| compound | symmetry | case | method | theoretical band gap [eV] | experiment |
|---|---|---|---|---|---|
| VIn2AlO6 | R3 | - | PBEsol+SOC | 0.0 | - |
| Pb3ZnS4 | P-43m | on the lattice of Pb3ZnSe4 | HSEsol | 0.9 | - |
| AgS$_{2}$TaO$_{7}$ | Cmcm, no. 63 | - | HSE06+D3(BJ) | 3.6 | - |
| B$_{7}$N$_{3}$As$_{2}$Sb$_{2}$ | R3m, no. 160 | - | GFN1-xTB (tight binding) | 0.0 | - |
| EuNi$_{2}$In$_{2}$ | C2/m, no. 12 | - | HSE06 | 0.0 | - |
| Cu$_{2}$Pd$_{5}$ | C2/m, no. 12 | - | PBEsol | 0.0 | - |
| CrB-type MnB | - | biaxial ε$_{∥}$ = +2%, (001) plane | HISS | 0.0 | unstrained MnB (Pnma): band gap = 0 eV (a metal, no gap) |
| MgFePd$_{6}$ | P4/mmm, no. 123 | +2% biaxial strain in (001), no Poisson relaxation | r²SCAN | 0.0 | - |
| CdI2-type HfSe$_{2}$ | - | sheared by +3.38% between the [11-20] and [1-100] axes | r²SCAN | 0.6 | unstrained HfSe2 (P-3m1): band gap = 1.13 eV |
| MoWCoNi$_{2}$Si$_{4}$ | C2, no. 5 | - | PBEsol | 0.0 | - |
| MoP | P-6m2 | +1.2% shear strain between [11-20] and [0001] | HSE06 | 0.0 | unstrained MoP (P-6m2): band gap = 0 eV (a metal, no gap) |
| Mo3Co3Cu | R3m | at 4 GPa | N12 | 0.0 | - |